DFT results

[HSEsol] TlTaSe3 (space group No. 186): calculated band gap = 0.00 eV
[r2SCAN meta-GGA] Ag2ZnO2 (space group P41212): energy of formation = -0.73 eV per atom
[r²SCAN+U] K2NaMoF6 (space group No. 225): volume = 15.3 Å³ per atom [observed: volume = 15.36 Å³/atom (diffraction)]
[r2SCAN meta-GGA] Y6Ni2Sn (space group No. 71): density = 5.50 g/cm³, energy above competing phases = 35 meV/atom, cohesive energy = 4.55 eV/atom
[r2SCAN meta-GGA] Zr2Cu3Al3 (space group No. 229): energy of formation = -0.30 eV per atom
[r²SCAN+D4] SbAsCl2F6 (space group No. 59): net moment = 0.00 μB per atom
[r²SCAN+U] CrRh2O4 (space group No. 141): net moment = 0.00 μB per atom
[r2SCAN meta-GGA] Cs2PdClF3 (space group No. 38): volume = 26.2 Å³ per atom
[HSE06 hybrid DFT] BaCdSn (space group C2/m): calculated band gap = 0.00 eV
[r2SCAN meta-GGA] EuZn2As2 (space group P-3m1): volume = 21.6 Å³ per atom
[r2SCAN meta-GGA] Y12Co7 (space group No. 204): volume = 23.9 Å³ per atom
[r²SCAN+rVV10] RbAg2SbTe4 (space group I-42m): calculated band gap = 0.00 eV
[r2SCAN meta-GGA] W6Ni16Si7 (space group Fm-3m): energy of formation = -0.37 eV per atom
[DFT (PBE)] BaAs (space group No. 62): density = 5.20 g/cm³, energy above competing phases = 190 meV/atom, cohesive energy = 3.32 eV/atom, states at Fermi level = 0.81 per eV per atom
[r2SCAN meta-GGA] lithium indium oxide (space group No. 141): net moment = 0.00 μB per atom
[r²SCAN+rVV10] slaked lime (space group No. 31): calculated band gap = 4.82 eV